DFT results

hexagonal ZrO (space group P-62m), +1.8% shear strain between [0001] and [1-100]; HSE; calculated bandgap energy: 0.00 eV
HfZrAu8 (space group P4/m); HSE; calculated bandgap energy: 0.00 eV
In3Ga2AlP6 (space group P-4m2); HISS; calculated bandgap energy: 2.44 eV
K2TlPO4 (space group I-42m); r²SCAN; calculated bandgap energy: 3.91 eV
Li5NBr2 (space group Immm), at 12 GPa; HSE; calculated bandgap energy: 3.31 eV
GaAl2N3 (space group Immm), ε_biax = -0.75% in the (010) plane; evGW0@r²SCAN; calculated bandgap energy: 4.56 eV [observed: GaAl2N3 (alloy, P63mc): band gap = 4.87 eV (film, optical transmittance and reflectance)]
Zr4SiC2P (space group P-6m2); HSE; calculated bandgap energy: 0.00 eV
AlP (space group P4_2/mnm), ε_biax = +3% in the (100) plane; evGW@r²SCAN; calculated bandgap energy: 2.52 eV [observed: unstrained AlP (zincblende, F-43m): band gap = 2.45 eV (298 K, indirect)]